HSE gives Ti2IrAg [P4/mmm] a ΔE_f of -0.40 eV/atom.
WC predicts that NbCo₅ [F4̄3m] (at p = 6 GPa) has a DOS within ~0.2 eV of E_F of 1.635 states/eV per atom, a spin polarization P close to the Fermi level of -67.46 % and a maximum local spin moment of 1.580 μB.
GGA-PBEsol predicts that Ga₂Al₂N₃P [P3m1] has a ΔE_f of -0.75 eV/atom.
optB88-vdW predicts that NbW2S4Te2 [Cm] (at 3 GPa) has a volume of 20.4 Å^3/atom.
r²SCAN gives MgLaAgIn [F-43m] a volume of 24.9 Å^3/atom.
MACE-MPA-0 (machine-learned potential) predicts that FePt2Ni [P4/mmm] (-1.5% uniaxial strain along [001]) has a volume of 13.7 Å^3/atom.
MACE-MPA-0 (machine-learned potential) predicts that Co₂ZnPb [Immm] has a volume of 14.4 Å^3/atom.
PET-OMAD-S (machine-learned potential) gives MgAg2PbS4 [P-42m] a lowest Γ-point phonon frequency excluding acoustic modes (imaginary reported as negative) of 40.68 1/cm, a mean phonon thermal conductivity κ_ph at a temperature of 300 K of 1.681 W m⁻¹ K⁻¹, an in-plane (⊥ c) lattice thermal conductivity at room temperature of 1.695 W m⁻¹ K⁻¹, a phonon thermal conductivity along the c-axis at room temperature of 1.653 W m⁻¹ K⁻¹ and a mean κ_lat of the monoisotopic crystal at room temperature of 1.687 W m⁻¹ K⁻¹.
rVV10 gives PbMnBr₂I₂ [C2/m] a ΔE_f of -0.95 eV/atom.
r²SCAN predicts that MgHgZn2S4 [R3m] has a calculated lowest direct band-gap energy E_dir of 1.351 eV.
rMS-RPBEl gives trigonal barium disilicide [P3̄m1] a volume of 25.7 Å^3/atom. When it is measured, the volume is 25.20 Å³/atom (diffraction).
GGA-PBEsol gives InNi₂Sn [P4/mmm] a direction-averaged ρλ of 11.83 10⁻¹⁶ Ω m², an in-plane ρλ product of 12.22 10⁻¹⁶ Ω m², a ρλ along the c-axis of 11.11 10⁻¹⁶ Ω m², a Poisson's ratio (Voigt–Reuss–Hill average) of 0.381, a polycrystalline longitudinal sound velocity of 4.283 km s⁻¹ and a v_t (polycrystal) of 1.877 km s⁻¹.